Simulation summary

Calculations on In4Sb3P [Cm] with SevenNet-l3i5 (machine-learned potential) (remark: without LO-TO splitting) yield a highest-frequency Γ mode without LO–TO splitting of 282 cm⁻¹.
With DFT-r2SCAN, we obtain for Cu2Sn [Fm-3m] a calculated density of 7.587 g/cm^3, a mean nearest-neighbour (NN) spacing of 2.595 Å, a unit-cell edge length a of 5.993 Å and an average distance from the Sn site to its 8 nearest neighbors of 2.595 Å.
Calculations on In6NP4As [R3] with r²SCAN0 yield a theoretical E_g^dir of 1.359 eV.
With TASK, we obtain for Cd5STe4 [I-4] (shear strain of +2.25% between the [001] and [110] directions) a theoretical VBM–CBM gap of 1.90 eV.
Calculations on In3AlP3As [R3m] with revTPSS (remark: doubtful: it includes the strain energy of another functional's geometry) yield an E_f of -0.25 eV per atom.
With DFT-r2SCAN, we obtain for CoPdSn4 [P4/mmm] a calculated density of 8.480 g/cm^3, a mean nearest-neighbour (NN) spacing of 2.700 Å, a unit-cell edge length a of 4.433 Å, a unit-cell parameter c of 6.378 Å and an average distance from the Pd site to its 8 nearest neighbors of 2.778 Å.
With DFT (LDA), we obtain for SnPbC3Si3 [Pm] an E_f of 0.60 eV per atom.
Calculations on CdCN2 [R-3m] with DFT-HSE06 yield a volume of 13.4 Å^3/atom. As measured, CdCN2 (R-3m) has a volume of 13.10 Å³/atom (diffraction).
With MACE-MPA-0 (machine-learned potential), we obtain for Cu2MnI4 [I-42m] (fixed Cu2CoI4 cell) a maximum zone-centre phonon frequency ω_max of the modelled cell of 179.8 cm⁻¹.
With WC, we obtain for YSbO3 [R3m] a volume of 17.4 Å^3/atom.
Calculations on YPd2Ge2 [I4/mmm] with r²SCAN+rVV10 yield a volume of 18.0 Å^3/atom.
Calculations on L12 Fe3Pt ((111) in-plane biaxial strain of -3%) with DFT (LDA) yield a theoretical VBM–CBM gap of 0.00 eV.